Calculated properties

## PtPd2Te3Se3 [P3m1], neutral Te-on-Pt antisite, 36-atom cell
r2SCAN results
mean outward relaxation of the nearest neighbours around the defect: 0.248 Å
maximum host-atom displacement: 0.312 Å

## W2MoVS8 [Imm2]
LDA results
remark: doubtful
N(E) within ~0.4 eV of E_F: 0.280 states/eV per atom

## HfZr2Tl6Ga3 [Fmmm]
r2SCAN results
volume per atom: 21.8 Å³ per atom

## Nb3PdS6 [R-3], (11-20)-oriented surface, d_slab = 8.7 Å
PBEsol results
WF: 5.35 eV

## LaLuAl2O6 [P4/mmm]
HSE06 results
calculated bandgap energy: 4.73 eV

## Ag4Cu [P4/nmm], (100) surface, 5.7 Å film
HSE12 results
remark: doubtful: the cells may differ in a second way, such as a distortion that only some of them made, so their differences needn't come from the stated change
WF: 4.19 eV

## Hf2Au8Zn [C2/m]
vdW-DF3-opt1 results
N(E) within ~0.4 eV of E_F: 0.326 states/eV per atom

## Hf5TiN6 [P2/m], neutral hafnium-site vacancy (V_Hf) (site 3 of 3), 24-atom cell, μ_i = μ_i(pure element)
PBEsol results
defect formation energy: 3.06 eV

## SrMg2InGe [I4mm], (100) surface, 9.1 Å film
r2SCAN+SOC results
surface energy per unit area: 0.87 J/m²

## Rb3OI [P63/mmc], (11-20) surface, 7.7 Å film
r2SCAN results
surface energy per unit area: 0.13 J/m²

## Y3C [Immm], (010)-oriented surface, d_slab = 9.9 Å
PBEsol results
surface energy per unit area: 0.90 J/m²

## Sr2MnO3Cl [P4/nmm], (100)-oriented surface, d_slab = 7.7 Å
HISS results
remark: doubtful: this k-mesh is coarse for a metal
CBM depth below vacuum: 2.52 eV

## Sn5Ge3Si4 [P3m1], neutral silicon-site vacancy (V_Si) (site 1 of 4), 36-atom host supercell
HSE06 results
calculated HOMO-LUMO energy gap ΔE_HL: 0.000 eV

## Ta5W4Ru [P4/mmm], (110)-oriented surface, d_slab = 9.0 Å
PBEsol results
N(E) within ~0.2 eV of E_F: 0.787 states/eV per atom

## LaH2Cl [R-3m], nanosheet, 1 ML
HSE06+D3 results
calculated bandgap energy: 3.18 eV

## CoNiAg14 [Cmmm]
HSE06 results
calculated bandgap energy: 0.00 eV

## AgAuSb2Te2 [Cm]
PET-OMat-S (machine-learned potential) results
compression modulus: 25 GPa

## Ga3Al2BAs6 [P3m1], Hg substituting for Al (site 1 of 2), 1 in 6
mBEEF results
remark: doubtful: it includes the strain energy of another functional's geometry
substitution energy E_sub: 2.26 eV

## V3Mo [Immm], (100)-oriented surface, d_slab = 9.0 Å
WC results
remark: doubtful: it includes the strain energy of another functional's geometry
surface energy per unit area: 3.11 J/m²

## WSeTe [Pmmn], neutral selenium-on-tellurium antisite (Se_Te), 24-atom cell, μ_i = μ_i(pure element)
r2SCAN+rVV10 results
defect formation energy: -0.75 eV

## wolframite-type GaTaO4 [P2/c], hafnium substitutional on gallium (Hf_Ga), x_Hf = 12.5%
PBEsol results
calculated widest band gap in the vicinity of the Fermi level: 3.440 eV
calculated HOMO-LUMO energy gap ΔE_HL: 0.000 eV
experiment: undoped GaTaO4 (P2/c): band gap 4.61 eV (powder, diffuse reflectance)

## La2Cr2CSi2 [I4/mmm], (100) surface, 9.9 Å film
r2SCAN results
remark: doubtful
max. atomic spin moment m_s: 2.095 μ_B

## SrPdP [I41md], (100) surface, 6.3 Å film
HSE06 results
N(E) within ~0.2 eV of E_F: 0.588 states/eV per atom

## WC-type MoN [P-6m2], zinc substitutional on molybdenum (Zn_Mo), x_Zn = 12.5%
LDA results
N(E) within ~0.4 eV of E_F: 0.438 states/eV per atom